Simulation summary

Compound	Symmetry	Theory	Remark	Result	experiment
NaLiTeO₄	P2/c, monoclinic	r2SCAN+rVV10	-	bulk modulus 65 GPa	-
MoPt2-type VNi₂	-	GGA-PBE	-	volume 11.5 Å³ per atom	volume = 11.57 Å³/atom (diffraction)
La(CN₂)Cl	P2₁/m, monoclinic	GGA-PBE	-	formation energy -1.24 eV per atom	-
YScGe	P4/nmm	r²SCAN	-	volume 23.2 Å³ per atom	-
LaMnO3	P21/c	r2SCAN+U	-	largest atomic moment 3.47 μB; magnetisation 0.77 T; lead of parallel spins over the best other order 25 meV per magnetic atom	LaMnO3 (orthorhombic, Pnma): ordered moment = 3.7 μB (for Mn, 4.2 K)
La5Ni2Sn	I4/mcm	r²SCAN	the magnetic order is undecided	largest atomic moment 0.07 μB; magnetisation 0.02 T; size of the spin polarisation at Fermi level 0.0 %; lead of parallel spins over the best other order 3.2 meV per magnetic atom	-
Y₄PdGa₁₂	Im-3m, cubic	r²SCAN	-	formation energy -0.64 eV per atom	-
Mn₃Fe₂O₈	C2/m, monoclinic	r²SCAN	-	calculated band gap 0.88 eV	-
CoPtF6	R-3	HSE	-	formation energy -1.88 eV per atom	-
CuInS2	Pna21	HSE	-	calculated band gap 1.22 eV	CuInS2 (chalcopyrite, I-42d): band gap = 1.6 eV (single crystal, optical absorption)
Ba₆Cr₂O₉	R32, rhombohedral	r²SCAN	-	largest atomic moment 2.14 μB; magnetisation 0.00 T; lead of parallel spins over the best other order -216 meV per magnetic atom	-
Cu₂B₂S₃	C2/m, monoclinic	GGA-PBE	-	volume 14.5 Å³ per atom	-